Computed values

* Ni3Nb (Pmmn), +1.6% isotropic strain within the (010) plane: r²SCAN+SOC volume 12.3 Å³/atom; vs expt.: unstrained Ni3Nb (Pmmn): volume 12.44 Å³/atom (diffraction)
* V3MnP2 (I4mm): PET-OMat-S (machine-learned potential) volume 12.7 Å³/atom
* InCu2Ba2 (Immm): PET-MAD-S 1.6 (machine-learned potential) volume 28.1 Å³/atom
* NaIrSe2 (R-3m): SCAN+rVV10 volume 19.9 Å³/atom
* ZnTi (P4/nmm): rMS-RPBEl volume 15.6 Å³/atom
* TaMo6 (R-3m), +2% biaxial strain in the (0001) plane: LDA volume 15.7 Å³/atom
* magnesium telluride (R3m), at 1.5 GPa: PBEsol volume 32.2 Å³/atom; vs expt.: MgTe (P63mc) at ambient pressure: volume 32.42 Å³/atom (diffraction)
* ZrNa2Rb2S3Se (P1): r2SCAN volume 35.7 Å³/atom